Crystal & Symmetry & Case & Method & Remark & Volume [Å³/atom] & measured \\
\hline
chalcopyrite MgSiAs$_2$ & I$\bar{4}$2d, tetragonal & - & SCAN & - & 23 & - \\
Ni$_4$Pt$_2$PdFe & P$\bar{4}$m2, tetragonal & at 12 GPa & CHGNet 0.3.0 (machine-learned potential) & - & 12 & - \\
CuCoMg$_2$N$_2$ & Pmmm, orthorhombic & - & PBEsol & - & 12 & - \\
Sc2BC2 & I4/mmm & - & MACE-MPA-0 (machine-learned potential) & - & 12 & - \\
VTiTaC3 & Imm2 & - & PBEsol & - & 10 & - \\
Y2Zr2BiSb & Cmmm & - & PBEsol & - & 25 & - \\
Ga$_2$AgTa & P4/mmm, tetragonal & - & PBEsol & - & 16 & - \\
Ti2InGa & P4/mmm & - & vdW-DF2 & - & 19 & - \\
Cu$_3$Co$_4$Ti & I4/mmm, tetragonal & at 9 GPa & r²SCAN & doubtful & 11 & - \\
Zn$_6$AgSc & P4/mmm, tetragonal & - & SevenNet-0 (machine-learned potential) & doubtful: it relaxed to a cell whose proportions differ from the given one's by over 8% & 16 & - \\
MnFe & Cmmm & - & PBEsol & doubtful & 10 & - \\
CdCu$_2$SiSe$_3$Te & Cm, monoclinic & - & r²SCAN & - & 24 & - \\
ZnCdS$_2$ & P4/mmm, tetragonal & - & PBEsol & - & 18 & - \\
AlGa$_6$BN$_4$As$_4$ & P1, triclinic & - & r²SCAN & - & 16 & - \\
C18Br2F10N2S2 & P21/c & at 8 GPa & HSE06+D3 & - & 11 & C18Br2F10N2S2 (P21/c) at ambient pressure: volume = 14.10 Å³/atom (110 K, diffraction) \\
TiW$_2$ZrC$_4$ & C2/m, monoclinic & +0.8% isotropic strain within the (001) plane & r²SCAN & - & 11 & - \\
SnTaO3 & C2 & - & r²SCAN & - & 17 & SnTaO3 (Pm-3m): volume = 11.68 Å³/atom (diffraction) \\
cubic VCaO$_3$ & Pm$\bar{3}$m, cubic & - & PBEsol & doubtful & 11 & - \\
KAlSe2 & I-42d & at 2 GPa & r²SCAN & - & 27 & - \\
Ba2FeNbO6 & Fm-3m & - & PBEsol & not the ground state & 13 & - \\
CuAl2-type FeGe$_2$ & - & under uniaxial strain of +1.5% in the [001] direction & PET-OMat-S (machine-learned potential) & - & 15 & - \\
MnTa$_2$Se$_4$ & C2/m, monoclinic & parallel (FM) spin order & r²SCAN & - & 20 & - \\
Cu$_2$Pt$_3$Ba & P6/mmm, hexagonal & - & LDA & - & 17 & - \\
CrCa$_2$P$_3$ & P$\bar{1}$, triclinic & -1% isotropic strain within the (001) plane & r²SCAN & - & 20 & - \\